crystal; space group; case; method; calculated minimum vertical band gap [eV]; experimental value
orthorhombic ordered Zr0.5Ti0.5O2; Pmmn, orthorhombic; -; AM05; 2.244; Zr0.5Ti0.5O2 (alloy, Pbcn): band gap 3.65 eV (diffuse reflectance at room temperature)
orthorhombic AlIn2As2Sb; Imm2, orthorhombic; -2.4% biaxial strain parallel to (010); mBJ; 0.660; -
Mg3CdZn2O6; Cm; -; DFT (PBEsol); 1.264; -
tetragonal ZnLiInS2; I-4m2, tetragonal; -; HSE06@PBE; 2.116; -